DFT results

Formula, Symmetry, Case, Theory, Remark, Result, expt.
rock-salt SrS, "Fm-3m, No. 225", -, DFT-PBEsol, -, εs 11.4, static permittivity = 9.4
Al2 Be1 S4, -, ultrathin sheet, DFT-PBE, -, calculated Eg 1.82 eV, -
C1 Si1, "P-6m2, No. 187", -, SevenNet-0 (machine-learned potential), -, heat of formation 0.89 eV/atom, "C1 Si1 (3C, F-43m): formation enthalpy = -62.7 kJ/mol (298 K)"
Mg1 Na1 P1, "P63mc, No. 186", -, DFT (r2SCAN), -, cell volume per atom 24.8 A^3/atom, -
Hg1 Pb1 Se2, "P3m1, No. 156", -, rev-vdW-DF2, -, cell volume per atom 32.6 A^3/atom, -
Mo1 Nb1 O5, "Amm2, No. 38", -0.75% biaxial strain in the (001) plane, DFT-PBEsol, -, longest center-to-vertex distance in the Nb coordination polyhedron 2.008 Å; ε⊥ (normal to the (001) plane) 0.979 %, -
Mn3 Sn2 Zr3, "P-6m2, No. 187", -, DFT-PBE, -, net spin moment 1.19 Bohr magnetons per atom, -
Lu2 O3, "P6/mmm, No. 191", -, MACE-MPA-0 (machine-learned potential), -, cell volume per atom 17.2 A^3/atom, Lu2 O3 (I213): volume = 13.94 Å³/atom (diffraction)
InScMn2O6, P-3m1, spins alternating (0001) planes, DFT (r2SCAN), -, net spin moment 0.00 Bohr magnetons per atom, -
Li2 Nb1 O6 Sb1, "R3, No. 146", -, DFT-PBE, doubtful, hole effective mass mh* harmonically averaged over directions 2.385 mₑ, -
ordered BaCl0.4Br1.6, "P4/n, No. 85", -, PET-OMAD-S (machine-learned potential), -, polycrystalline shear modulus in the Voigt-Reuss-Hill approximation 10.35 GPa; Young's modulus (Voigt–Reuss–Hill average) 27.13 GPa; elastic constant C11 45.27 GPa; elastic constant C12 22.52 GPa; elastic constant C13 18.05 GPa; elastic constant C33 23.40 GPa, -
wurtzite BP, -, -, MACE-MPA-0 (machine-learned potential), -, cell volume per atom 11.8 A^3/atom, BP (F-43m): volume = 11.68 Å³/atom (diffraction)
calcite-type GaBO3, "R-3c, No. 167", +2% biaxial strain in the (0001) plane, DFT-PBEsol, -, a 4.682 Å; cell length c 13.96 Å; mass density 4.833 g/cc; average nearest-neighbour interatomic distance 1.517 Å; shortest O–X distance (X in the first shell) 1.391 Å; longest center-to-vertex distance in the O coordination polyhedron 1.391 Å, "unstrained GaBO3 (R-3c): a = 4.566, c = 14.176 Å (single crystal, 100 K, single-crystal X-ray diffraction)"
Pt1 Sn2 Zn1, "P-3m1, No. 164", -, SevenNet-0 (machine-learned potential), without LO-TO splitting, ω_max(Γ) 222 1/cm, -
Ni2 O3 Sr1, "Pmmn, No. 59", -, PBE+U, -, a 3.832 Å; lattice parameter b 12.27 Å; cell length c 3.598 Å, -
Mg6SSe4Te, P3m1, -, DFT-PBEsol, -, mass density 3.231 g/cc; average nearest-neighbour interatomic distance 2.558 Å; a 4.217 Å; cell length c 20.74 Å; ⟨d⟩ from the Mg site to its 4 NNs 2.588 Å, -